Formula; Symmetry; System; Theory; Remark; Result; measured
TaSb2N3; P4/mmm; -; MACE-MPA-0 (machine-learned potential); without LO-TO splitting; ω_max(Γ) 411 1/cm; -
ordered Sr0.5Ba0.5; Pm-3m; -; r2SCAN meta-GGA; -; "theoretical density 3.067 g/cm^3; avg. NN distance rNN 4.293 Å; a 4.957 Å; average Ba-site bond length (8 nearest neighbors) 4.293 Å"; -
Al4Cu2NiIr; Pmmm; -; r2SCAN meta-GGA; -; volume 13 A^3/atom; -
AuNaTe; F-43m; -; DFT (PBEsol); -; volume 25 A^3/atom; AuNaTe (P63/mmc): volume = 25.54 Å³/atom (diffraction)
RuTaGe; P-6m2; -; HSE06 hybrid DFT; -; E_form -0.5 eV atom⁻¹; -
Hf2IrSi2; Immm; -; r2SCAN+rVV10; -; E_form -1.0 eV atom⁻¹; -
TlMgRhI6; P312; -; HSE06 hybrid DFT; -; theoretical minimum direct band gap 2.342 eV; -
Au2RhLu; P4/mmm; at the lattice parameters of ScRhAu2; DFT (PBEsol); -; electronic DOS in a window of about ±0.2 eV centered on the Fermi energy 0.141 states/eV per atom; -
VMo; Cmm2; -; r2SCAN meta-GGA; -; volume 14 A^3/atom; -
Ga5InSe5S; Cm; at 4 gigapascals; r2SCAN+D3(BJ); -; theoretical bandgap energy 1.2 eV; -
Hf4C2AsSe; P-6m2; -; DFT (PBEsol); -; K0 178 GPa; -
AgCaCl3; P-31m; -; r2SCAN+D4; doubtful; reciprocal of the direction-averaged inverse hole effective mass 1.405 m0; -